First-principles data

Crystal; Space group; System; Functional; Remark; Result; measured
Sc4Co3RuC8; I-42m; -; SevenNet-0 (machine-learned potential); -; energy of formation -0.4 eV/atom; -
Sb2SSeTe; C2/m; -; rVV10; -; bulk modulus 36 GPa; -
Rh2CaBa3O9; No. 164; carbon substitutional on oxygen (C_O) (next to 1 Rh), 1 in 18; r²SCAN+rVV10; doubtful: it includes the strain energy of another functional's geometry; substitution energy 5.6 eV; -
Sn2ZnBeAs4; No. 82; (100) surface plane, 11.4 Å film; DFT-PBEsol; -; electron affinity 4.1 eV; -
β-zirconium monosilicide; No. 63; manganese substitutional on zirconium (Mn_Zr), 1 in 12; DFT (r2SCAN); -; "lattice constant a 3.768 Å; lattice constant b 9.894 Å; lattice constant c 3.742 Å; mean distance from the doped site to its 7 nearest neighbours 2.753 Å; change in volume per atom -1.008 %"; -
Co8Ti; No. 139; -; SOGGA; -; "density of states within about 0.4 eV of the Fermi level 1.139 states/eV per atom; spin polarisation near the Fermi level -53.85 %; largest spin moment on one atom 1.388 μB"; -
Ag3Pt13; No. 187; -; r²SCAN+rVV10+SOC; -; density of states within about 0.4 eV of the Fermi level 1.001 states/eV per atom; -
Ru2NbTi; No. 123; -; DFT-PBEsol; without LO-TO splitting; top optical phonon 336 cm-1; -
Ru3CoNiAl5; P4mm; (110) surface, 4.2 Å film; DFT (LDA); -; net moment 0.1 μB/atom; -
PdLaMg; No. 189; neutral antisite lanthanum on the magnesium sublattice (La_Mg), 27-atom cell, from the pure elements; TM; doubtful: it includes the strain energy of another functional's geometry; defect formation energy 0.5 eV; -
CuBO2; No. 122; indium substitutional on boron (In_B), 1 in 10; DFT (LDA); doubtful: it includes the strain energy of another functional's geometry; substitution energy 3.6 eV; -
GeBiSbTe4; C2/m; sheet, 1 layer; rev-vdW-DF2; doubtful: two programs disagree under rev-vdW-DF2; cleavage energy 0.3 J/m2; -
Ga3P2As; No. 156; germanium substitutional on gallium (Ge_Ga) (site 4 of 6), 1 in 18; DFT (r2SCAN); -; "calculated widest gap near the Fermi level 0.836 eV; calculated gap between filled and empty levels 0.000 eV"; -
Pb2RuNaO6; No. 14; (001) surface plane, 16.1 Å film; DFT (LDA); -; net moment 0.1 μB/atom; -
Au2Ba3Ge4; No. 12; (001) surface plane, 9.0 Å film; DFT (r2SCAN); -; density of states within about 0.2 eV of the Fermi level 0.653 states/eV per atom; -
PuSb; Fm-3m; (001) surface, 12.3 Å film; DFT-PBEsol; -; surface energy 0.8 J/m2; -
LaHBr2; No. 194; -; HSE06+D3; -; "lattice constant a 4.095 Å; lattice constant c 14.31 Å; density 4.790 g/cm³; mean distance to the nearest neighbour 2.710 Å; mean spacing of the layers 7.153 Å"; -
cesium hexafluoroiridate(IV); No. 225; neutral native fluorine interstitial (F_i), 36-atom cell; hybrid DFT (HSE06); -; "density of states within about 0.4 eV of the Fermi level 0.230 states/eV per atom; spin polarisation near the Fermi level -85.86 %; net spin moment of the cell 5 μB; largest spin moment on one atom 0.720 μB"; -
rhombohedral perovskite NiLaO3; -; titanium substitutional on nickel (Ti_Ni), 1 in 8; DFT (r2SCAN); -; "lattice constant a 5.491 Å; lattice constant c 13.16 Å; mean distance from the doped site to its 6 nearest neighbours 1.940 Å; change in volume per atom 1.684 %"; -
ScAuSn; P63mc; (10-10) surface, 3.9 Å film; r²SCAN+D3(BJ)-ATM; -; work function 4.5 eV; -
SnAl3Pt4La2; No. 115; -; LAK; -; density of states within about 0.4 eV of the Fermi level 0.519 states/eV per atom; -
Sr2BN2F; No. 62; -; hybrid DFT (HSE06); -; "lattice constant a 9.860 Å; lattice constant b 3.909 Å; lattice constant c 10.23 Å"; a = 9.891 Å (single crystal, single-crystal diffraction, on the paper's own axes)
zinc telluride; No. 166; atomically thin sheet, 1 layer; DFT (LDA); -; cleavage energy 0.2 J/m2; -
HgCd2Se2Te; No. 44; (010) surface plane, 11.1 Å film; DFT (r2SCAN); -; surface energy 0.3 J/m2; -
rubidium hexabromotitanate(IV); No. 225; antimony substitutional on titanium (Sb_Ti), 1 in 4; DFT (LDA); doubtful: it includes the strain energy of another functional's geometry; substitution energy 3.7 eV; -
In2Ag6Au3; -; (001) surface slab, about 10 Å thick (on the ordered crystal's own axes), with Bi for the outermost Ag; DFT (LDA); doubtful; work function 4.2 eV; -
Cu8Pd23AgB4; No. 99; -; optB88-vdW; -; density of states within about 0.4 eV of the Fermi level 0.554 states/eV per atom; -
anti-B-sesquioxide-type magnesium nitride; -; -; DFT-PBEsol; -; "calculated widest gap near the Fermi level 1.492 eV; calculated gap between filled and empty levels 1.492 eV"; Mg3N2 (Ia-3): band gap = 2.8 eV
Hf2Cr2C3; No. 2; manganese substitutional on chromium (Mn_Cr), 1 in 10; BEEF-vdW; doubtful: it includes the strain energy of another functional's geometry; substitution energy 0.1 eV; -
antiferrodistortive STO; -; zinc substitutional on titanium (Zn_Ti), 1 in 8; hybrid DFT (HSE06); -; "calculated widest gap near the Fermi level 2.393 eV; calculated gap between filled and empty levels 0.000 eV; net spin moment of the cell 2 μB; largest spin moment on one atom 0.194 μB"; undoped SrTiO3 (perovskite, I4/mcm): band gap = 3.22 eV (single crystal, 8 K, photoluminescence)
Al6Au3Co; No. 156; neutral antisite cobalt on the gold sublattice (Co_Au) (next to 7 Al), 40-atom cell, from the pure elements; DFT (r2SCAN); doubtful; defect formation energy -0.6 eV; -
Ti4InGa; C2/m; -; DFT (r2SCAN); -; volume 17 Å³/atom; -